DFT results

Experiment gives BP (F-43m) a density of 2.9 g/cm³. Experiment gives BP (F-43m) a smallest direct gap of 4.25 eV (film, photo- and electroreflectance). DFT-HSE06 predicts that zinc-blende BP in F-43m has a computed smallest direct gap of 4.35 eV, a density of 3.00 g/cm^3 and an E_hull (compound itself excluded from the hull) of -303 meV/atom.

DFT-r2SCAN gives Mg2Ni4C in I41/amd an elongation of the equilibrium crystal shape of 1, a flatness of the equilibrium crystal shape of 1.098, a percentage of total facet area from the dominant form in the equilibrium morphology of 43 %, an average surface energy of the equilibrium crystal shape of 1.65 J/m², an E_f of a 5 nm nanoparticle of 0.034 eV atom⁻¹ and a Wadell sphericity of the Wulff polyhedron of 0.93.

Measurements on PbTb2Te4 (phase not stated) find a band gap of 0.49 eV. DFT-HSE06 predicts that PbTb2Te4 in P2/m (remark: 4f levels left out) has a computed smallest direct gap of 1.65 eV and a computed E_gap with SO coupling of 1.35 eV.

DFT-r2SCAN gives Cu2B2TeS3 in C2 a formation enthalpy of -0.25 eV atom⁻¹.

DFT-r2SCAN predicts that Zr4V4Ni3Ru in Amm2 has an atomic volume of 15.5 Å³ per atom.

DFT-r2SCAN gives LiLa8Zn7C8 in Cm a density of 5.63 g/cm^3, an E_hull (compound itself excluded from the hull) of 37 meV/atom, an atomization energy per atom of 4.65 eV atom⁻¹ and a total density of states (TDOS) at EF of 0.75 per eV per atom.

Experimentally, CrB2 (P6/mmm) has a formation enthalpy of -31 kcal/mol, or -0.448 eV/atom (C32, hexagonal). DFT-PBEsol gives AlB2-type chromium diboride a formation enthalpy of -0.38 eV atom⁻¹.

DFT-r2SCAN predicts that the Y2Ni9Ga (021) surface in Cmmm has a γ_surf of 2.02 J/m².

HSE06 with spin-orbit coupling where it matters, at 300 K predicts that SrTiN2 in P4/nmm has a HSE06 density-of-states hole mass mdh of 1.22 m_0.

In the lab, TiS (hexagonal, P63/mmc) shows a formation enthalpy of -269 kJ/mol, or -1.39 eV/atom (298 K). DFT-r2SCAN gives rock-salt titanium(II) sulfide a formation enthalpy of -1.41 eV atom⁻¹.

DFT-r2SCAN predicts that Sc2ZnGe2 in P4/mbm has a formation enthalpy of -0.72 eV atom⁻¹.

DFT-r2SCAN gives Cd3O2S in Cc a hydrogenic donor ionization energy ED of 9.6 meV, a donor Bohr radius of 64.4 Å and a total (electronic + ionic) dielectric constant ε0 for screening of a point charge of 11.7.